Simulation summary

- Li5NBr2 (space group Immm), neutral N-on-Br antisite, 40-atom cell: HSE06 (remark: doubtful) calculated widest band gap in the vicinity of the Fermi level 1.409 eV
- S₄Se₂Sn₃, neutral selenium vacancy in a sheet, 36-atom cell: HSE12 calculated widest band gap in the vicinity of the Fermi level 1.747 eV, maximum site-projected spin moment 0.071 μ_B
- Zn4SeTe3 (space group P-43m), In substituting for Zn, 1 in 16: HSE06 calculated widest band gap in the vicinity of the Fermi level 1.579 eV, calculated ε(lowest unoccupied) − ε(highest occupied) 0.000 eV
- AlGa₂InSb₄ (space group P4̄m2, #115): GW (G0W0 from r2SCAN) calculated widest band gap in the vicinity of the Fermi level 0.801 eV, calculated ε(lowest unoccupied) − ε(highest occupied) 0.801 eV
- beta-O₂Pt, germanium-on-platinum substitution, 1 in 8: evGW0@r2SCAN (remark: doubtful: the step to a band edge, which was taken from another method's bands, may not hold here) calculated widest band gap in the vicinity of the Fermi level 1.760 eV, calculated ε(lowest unoccupied) − ε(highest occupied) 1.760 eV [measured: O2Pt (P-3m1): band gap = 1.3 eV (film, optical)]
- Cl₆CoTc (space group P3̄1m, #162), neutral interstitial technetium, 24-atom cell: HSE06 calculated widest band gap in the vicinity of the Fermi level 1.107 eV, calculated ε(lowest unoccupied) − ε(highest occupied) 1.107 eV, net spin magnetisation per cell 11 μ_B, maximum site-projected spin moment 2.616 μ_B
- tetragonal O₃SrTi (space group I4/mcm, #140), selenium-on-oxygen substitution (4-fold site), 1 in 24: HSE06 calculated widest band gap in the vicinity of the Fermi level 2.856 eV, calculated ε(lowest unoccupied) − ε(highest occupied) 2.856 eV [measured: undoped O3SrTi (perovskite, I4/mcm): band gap = 3.26 eV (single crystal, 3 K, optical absorption)]
- Ga3AlPAs3 (space group Pmm2): HSE06 calculated widest band gap in the vicinity of the Fermi level 1.911 eV, calculated ε(lowest unoccupied) − ε(highest occupied) 1.911 eV
- AsHRb₂Zn (space group P2₁/m, #11): PBE0 calculated widest band gap in the vicinity of the Fermi level 2.979 eV, calculated ε(lowest unoccupied) − ε(highest occupied) 2.979 eV
- CuMoO₄-III, fluorine-on-oxygen substitution (next to 1 Cu and 1 Mo), 1 in 16: HSE06 (remark: not the ground state; doubtful) calculated widest band gap in the vicinity of the Fermi level 1.819 eV
- bridgmanite (MgO₃Si) (space group Pnma, #62), tungsten-on-magnesium substitution, 1 in 8: DD-RSH-CAM calculated widest band gap in the vicinity of the Fermi level 5.688 eV, calculated ε(lowest unoccupied) − ε(highest occupied) 5.688 eV, net spin magnetisation per cell 2 μ_B, maximum site-projected spin moment 1.161 μ_B [measured: undoped MgO3Si (enstatite, Pbca): band gap = 8.8 eV (300 K, normal-incidence specular reflectance)]
- AsCuF₅ (space group C2/c, #15), oxygen-on-fluorine substitution (next to 1 As), 1 in 20: HSE06+D3(BJ) (remark: not the ground state; doubtful) calculated widest band gap in the vicinity of the Fermi level 1.828 eV
- chalcopyrite As₂SiZn (space group I4̄2d, #122): GW (G0W0 from HSE06) calculated widest band gap in the vicinity of the Fermi level 1.605 eV, calculated ε(lowest unoccupied) − ε(highest occupied) 1.605 eV [measured: band gap = 1.7 eV (chalcopyrite, 298 K)]
- 6H-Ba₄O₉Ta₂ (space group P6₃/m, #176): mBJ calculated widest band gap in the vicinity of the Fermi level 5.450 eV, calculated ε(lowest unoccupied) − ε(highest occupied) 5.450 eV
- Pb2VO2F5 (space group P-1), Ag substituting for Pb (site 1 of 2), 1 in 8: HSE06 calculated widest band gap in the vicinity of the Fermi level 2.325 eV, calculated ε(lowest unoccupied) − ε(highest occupied) 1.748 eV, net spin magnetisation per cell 1 μ_B, maximum site-projected spin moment 0.590 μ_B
- K₂Sb₂SeTe₃ (space group P1, #1), neutral selenium-on-antimony antisite (site 1 of 2), 32-atom cell: DD-RSH-CAM (remark: doubtful) calculated widest band gap in the vicinity of the Fermi level 0.883 eV
- chalcopyrite CuGaTe₂, arsenic-on-copper substitution, 1 in 8: PBEsol calculated widest band gap in the vicinity of the Fermi level 0.362 eV, calculated ε(lowest unoccupied) − ε(highest occupied) 0.362 eV [measured: undoped CuGaTe2 (I-42d): band gap = 1.24 eV (at about 300 K)]
- B₂O₆PbZr (space group R3̄, #148), neutral boron vacancy, 30-atom cell: HISS calculated widest band gap in the vicinity of the Fermi level 3.464 eV, calculated ε(lowest unoccupied) − ε(highest occupied) 1.358 eV, net spin magnetisation per cell 1 μ_B, maximum site-projected spin moment 0.303 μ_B
- Cl₅NiRb₂ (space group I4mm, #107), potassium-on-rubidium substitution, 1 in 8: r2SCANh calculated widest band gap in the vicinity of the Fermi level 1.401 eV, calculated ε(lowest unoccupied) − ε(highest occupied) 1.401 eV, net spin magnetisation per cell 4 μ_B, maximum site-projected spin moment 0.968 μ_B
- BaHf₂O₆Pb (space group Amm2, #38): HSE06 calculated widest band gap in the vicinity of the Fermi level 5.110 eV, calculated ε(lowest unoccupied) − ε(highest occupied) 5.110 eV
- Ba2ThCu2S5 (space group C2/m): PBE0 calculated widest band gap in the vicinity of the Fermi level 2.561 eV, calculated ε(lowest unoccupied) − ε(highest occupied) 2.561 eV [measured: band gap = 1.86 eV (single crystal, single-crystal optical measurement)]
- ordered Cd₀.₆₂₅Hg₀.₃₇₅Te (space group P4̄, #81), neutral cadmium vacancy (site 1 of 4), 32-atom cell: LDA calculated widest band gap in the vicinity of the Fermi level 0.234 eV, calculated ε(lowest unoccupied) − ε(highest occupied) 0.000 eV
- Bi₂O₄Sr (space group C2/m, #12), barium-on-strontium substitution, 1 in 4: HSE06+D3(BJ) calculated widest band gap in the vicinity of the Fermi level 3.711 eV, calculated ε(lowest unoccupied) − ε(highest occupied) 3.711 eV
- I₃NbSe (space group C2/c, #15): r2SCAN+D3(BJ) calculated widest band gap in the vicinity of the Fermi level 0.893 eV, calculated ε(lowest unoccupied) − ε(highest occupied) 0.893 eV